Computed values

Compound & Space group & System & lab value & Functional & Remark & Result \\
\hline
ordered K$_{0.5}$Rb$_{0.5}$H & #123 & - & - & vdW-DF-C09 & - & hole mass (harmonic mean over directions) 0.454 m_e; shear modulus (Hill average) 12.33 GPa; Young's modulus (Hill average) 29.55 GPa; elastic constant C11 57.20 GPa; elastic constant C12 -4.28 GPa \\
AgAlSeS & #24 & - & - & LAK & - & hole mass (harmonic mean over directions) 1.163 m_e \\
Al3SbAs2 & P3m1 & - & - & DFT (PBEsol) & - & hole mass (harmonic mean over directions) 0.225 m_e; shear modulus (Hill average) 34.81 GPa; Young's modulus (Hill average) 88.44 GPa; elastic constant C11 116.4 GPa; elastic constant C12 40.15 GPa \\
BaAl$_{2}$SnO$_{6}$ & #155 & at p = 2.5 GPa & - & DFT (PBEsol) & doubtful: the gap is so narrow that the bands may be inverted & hole mass (harmonic mean over directions) 1.003 m_e \\
InLiH$_{2}$F$_{2}$ & #160 & at p = 8 GPa & - & optB88-vdW & - & hole mass (harmonic mean over directions) 0.783 m_e \\
In$_{2}$GaAlO$_{6}$ & #146 & +2% uniaxial deformation along [0001], cell otherwise fixed & - & mBJ & - & hole mass (harmonic mean over directions) 2.056 m_e \\
Sc2GaAlN4 & Imm2 & +1.5% uniaxial strain along [010] & - & DFT (PBEsol) & - & hole mass (harmonic mean over directions) 0.322 m_e; energy relative to the unstrained cell 1.970 meV/atom; uniaxial stress, positive in tension 4.103 GPa \\
2H-CuAlO$_{2}$ & - & - & CuAlO2 (delafossite 3R, R-3m): hole mass 0.9 m_e (single crystal, in the basal plane, 300 K, ARPES) & DFT (PBE) & doubtful & hole mass (harmonic mean over directions) 5.211 m_e \\
LaBiSc2O6 & P4/mmm & - & - & DFT (PBE) & doubtful & hole mass (harmonic mean over directions) 1.030 m_e \\
WMoS4 & R3m & - & - & GFN1-xTB (tight binding) & doubtful: it relaxed to a cell whose proportions differ from the given one's by over 8% & hole mass (harmonic mean over directions) 0.662 m_e \\
MnPS$_{3}$ & #12 & - & - & rev-vdW-DF2 & doubtful & hole mass (harmonic mean over directions) 1.055 m_e \\
SrO & #129 & - & - & r²SCAN+rVV10 & doubtful & hole mass (harmonic mean over directions) 1.470 m_e \\
In$_{3}$PAs$_{2}$ & #25 & - & - & r²SCAN+D3(BJ) & - & hole mass (harmonic mean over directions) 0.077 m_e \\
Hf$_{2}$ZrTiO$_{8}$ & #21 & +0.5% (001) biaxial strain & - & DFT (PBEsol) & doubtful & hole mass (harmonic mean over directions) 2.795 m_e \\
ordered GeS$_{0.5}$Se$_{0.5}$ & #31 & -1.5% equibiaxial strain in (010), other strain components zero & - & rev-vdW-DF2 & - & hole mass (harmonic mean over directions) 0.251 m_e \\
marcasite FeS$_{2}$ & #58 & +1.5% (001) biaxial strain & - & WC & doubtful & hole mass (harmonic mean over directions) 0.878 m_e \\
ZnTe & - & - & hole mass 0.65 m_e (zincblende) & DFT (PBE) & - & hole mass (harmonic mean over directions) 0.187 m_e \\
HfGeSi2O8 & Immm & on the lattice of HfSnSi2O8 & - & DFT (PBEsol) & - & hole mass (harmonic mean over directions) 1.585 m_e \\
Pb$_{2}$HfZrO$_{6}$ & #123 & - & - & DFT (PBEsol) & doubtful & hole mass (harmonic mean over directions) 1.605 m_e \\
In$_{2}$SbBr & - & nanosheet, at the lattice parameters of In$_{2}$SbCl & - & vdW-DF-C09 & doubtful & hole mass (harmonic mean over directions) 0.652 m_e \\
CaPbAl$_{4}$Se$_{8}$ & #89 & - & - & DFT (PBE) & - & hole mass (harmonic mean over directions) 1.083 m_e \\
HfGeSi$_{4}$N$_{8}$ & #160 & -1% (10$\bar{1}$0) biaxial strain & - & r2SCAN meta-GGA & - & hole mass (harmonic mean over directions) 0.680 m_e \\
TiSi2O6 & C2 & +0.75% biaxial strain in the (001) plane & - & DFT (PBE) & - & hole mass (harmonic mean over directions) 2.774 m_e; energy relative to the unstrained cell 0.141 meV/atom; mean in-plane stress, positive in tension 0.505 GPa \\
MgCdZn2O4 & P3m1 & - & - & DFT-LDA & - & hole mass (harmonic mean over directions) 0.596 m_e \\
YAgSTe & #25 & -1% (001) biaxial strain & - & r2SCAN meta-GGA & - & hole mass (harmonic mean over directions) 0.639 m_e; energy relative to the unstrained cell 1.592 meV/atom; mean in-plane stress, positive in tension -0.954 GPa \\
HfZrO4 & Pban & - & - & DFT (PBE) & doubtful & hole mass (harmonic mean over directions) 1.540 m_e \\
SnZnO$_{2}$ & #99 & - & - & r²SCAN+D3(BJ) & - & hole mass (harmonic mean over directions) 0.832 m_e \\
Sc$_{2}$Te$_{3}$ & - & nanosheet & - & r2SCAN meta-GGA & - & hole mass (harmonic mean over directions) 0.198 m_e \\
Ag$_{2}$TaNbO$_{6}$ & #146 & - & - & DFT (PBEsol) & - & hole mass (harmonic mean over directions) 1.645 m_e \\
Pb2ZrTiO6 & P4mm & +1.2% biaxial strain in the (001) plane & - & r2SCAN meta-GGA & - & hole mass (harmonic mean over directions) 0.574 m_e \\
Al1 As2 Ga4 In1 P4 & Cm, #8 & (100) biaxial strain, ε$_{∥}$ = +2%, ε$_{⊥}$ = 0 & - & DFT (PBEsol) & - & hole mass (harmonic mean over directions) 0.164 m_e; energy relative to the unstrained cell 9.920 meV/atom; mean in-plane stress, positive in tension 3.485 GPa \\
InAl$_{2}$P$_{3}$ & #156 & - & - & WC & - & hole mass (harmonic mean over directions) 0.295 m_e \\